Simulation summary

Within DFT (PBEsol), InGa3PSb3 in P3m1 (-3% uniaxial strain along [1-100], other dimensions held) (remark: without LO-TO splitting) is found to have a highest zone-center phonon frequency of 319 cm-1.
hexagonal strontium silver phosphide SrAgP in P-6m2, No. 187 (keeping the SrPdP lattice) was studied in mBEEF, where its density of states within about 0.2 eV of the Fermi level equals 0.300 states/eV per atom and its mean Fermi velocity equals 3.879 10⁵ m/s.
orthorhombic CsIO<sub>3</sub> in Pmn2<sub>1</sub>, No. 31 was studied in r2SCAN meta-GGA, where its volume equals 20.5 Å³/atom. Measurements on CsIO3 (R3m) find a volume of 20.37 Å³/atom (296 K, diffraction).
Within r²SCAN+rVV10, orthorhombic Ti<sub>2</sub>S<sub>3</sub>Te in Pmn2<sub>1</sub>, No. 31 is found to have a density of states within about 0.4 eV of the Fermi level of 0.352 states/eV per atom, a shear modulus (Hill average) of 16.08 GPa, a Young's modulus (Hill average) of 41.20 GPa and a Poisson's ratio (Hill average) of 0.281.